First-principles data

At the r²SCAN+rVV10 level, ordered Mg<sub>0.5</sub>Cd<sub>0.5</sub>Se (I-42d, no. 122) shows a volume of 27.2 Å³/atom.
According to r2SCAN, InAlO3 (R-3) has a volume of 10.5 Å³/atom.
Experimentally, MoNa2O4 (Fd-3m) has a volume of 13.50 Å³/atom (298 K, diffraction). At the HSE06 level, MoNa<sub>2</sub>O<sub>4</sub> (Fddd, no. 70) shows a volume of 15.4 Å³/atom.
At the r2SCAN level, DyPd7Au4 (P4/mmm) shows a volume of 16.5 Å³/atom.
At the r2SCAN level, LaMnN<sub>2</sub> (Pmmn, no. 59) shows a volume of 13.4 Å³/atom.
According to r2SCAN, Cd<sub>2</sub>CuInSe<sub>4</sub> (I-42m, no. 121) has a volume of 26.6 Å³/atom.
At the r2SCAN level, Ca8Y7Bi8AlSe32 (Cm) shows a volume of 28.8 Å³/atom.
According to r²SCAN+rVV10, O<sub>8</sub>SnTi<sub>3</sub> (P2, no. 3) has a volume of 10.6 Å³/atom.
According to r2SCAN, MoN<sub>2</sub>Zn (P6<sub>3</sub>mc, no. 186) has a volume of 10.5 Å³/atom.
According to r2SCAN, LaRhC2 (P41) has a volume of 15.2 Å³/atom.
According to r²SCAN+rVV10, Cu<sub>2</sub>S<sub>2</sub>Se<sub>2</sub>SnZn (Fmm2, no. 42) has a volume of 21.1 Å³/atom.
According to r²SCAN+rVV10, HgSSc<sub>3</sub> (Pnma, no. 62) has a volume of 20.6 Å³/atom.
According to r2SCAN, Al<sub>2</sub>Hf<sub>3</sub>Pd<sub>3</sub> (P6<sub>3</sub>/mcm, no. 193) has a volume of 17.3 Å³/atom.
Measurements on KAsO3 (P21/c) find a volume of 17.39 Å³/atom (300 K, diffraction). According to r2SCAN, KAsO3 (P212121) has a volume of 17.6 Å³/atom.
According to r2SCAN, BNi<sub>4</sub>Th (P6/mmm, no. 191) has a volume of 12.7 Å³/atom.
At the PBEsol level, CaGe<sub>2</sub>Ni<sub>2</sub>Y (P-3m1, no. 164) shows a volume of 18.1 Å³/atom.